First-principles data

Compound, Symmetry, Case, Theory, Remark, Result, lab value
Sn3CdS4, C2/m, -, vdW-DF-C09, -, cell volume per atom 23.5 Å³ per atom, -
ordered Ta0.75Nb0.25C, P3m1, using the Ta3NbN4 cell parameters, LAK, -, D(E) averaged from about 0.2 eV below to about 0.2 eV above E_F 0.626 states/eV per atom, -
RbNaO, P4/nmm, -, PBE+D3(BJ), doubtful: it includes the strain energy of another functional's geometry, heat of formation -0.88 eV atom⁻¹, -
CuAl2-type chromium diantimonide, -, ferromagnetically ordered, MS2, -, magnetic moment per atom 0.83 Bohr magnetons per atom, CrSb2 (I4/mcm): saturation moment per atom = 0.4 μB (saturation moment)
natrite (disodium carbonate), -, "(010) biaxial strain, ε = +1%", DFT (PBE), -, average electron effective mass 0.61 m₀, -
CdB2CGe, Pmn21, -, PET-OMat-S (machine-learned potential), -, lowest zone-centre optic mode frequency (negative when imaginary) 19.53 1/cm, -
Li2VGaO4, P2/m, -, DFT (PBE), -, heat of formation -2.08 eV atom⁻¹, -
Si2CGe, R3m, "(0001) biaxial strain, ε = -0.5%", DFT (PBE), -, cell volume per atom 15.3 Å³ per atom, -
HfSiO4, P-421m, -, r2SCAN meta-GGA, -, computed minimum direct band gap 3.715 eV, -
ordered Si0.5Ge0.5, Ama2, "under uniaxial strain of +2% in the [010] direction, other dimensions fixed", DFT (PBEsol), -, computed minimum direct band gap 0.341 eV, -
Ga2AlAs3, P3m1, -, DFT-LDA, -, theoretical density 4.903 g/cm3; mean NN distance 2.427 angstrom; lattice parameter a 3.956 angstrom; lattice parameter c 19.55 angstrom; mean distance d_avg of the 4 nearest atoms from the As site 2.430 angstrom, -
C3Si, P-4m2, -, GFN1-xTB (tight binding), -, computed bandgap energy 1.99 eV, -
CuPt-ordered GaP0.5As0.5, R3m, "under uniaxial strain of +2% in the [11-20] direction, other dimensions fixed", PBE+D3+SOC, -, computed minimum direct band gap 0.524 eV, "GaP0.5As0.5 (alloy, F-43m): smallest direct gap = 2.04 eV (polycrystal, 1e+17 carriers per cm³, 300 K, electroreflectance)"
Ti6InSb, P-6m2, 7.5 GPa, DFT (PBE), -, cell volume per atom 16.9 Å³ per atom, -
ordered W0.5Mo0.5Te2, P-6m2, -, r2SCAN+rVV10, -, computed bandgap energy 0.84 eV, -
rock-salt LiCl, Fm-3m, -, RPBE, -, computed minimum direct band gap 6.710 eV, "band gap = 9.4 eV (rock salt, mostly low-temperature values)"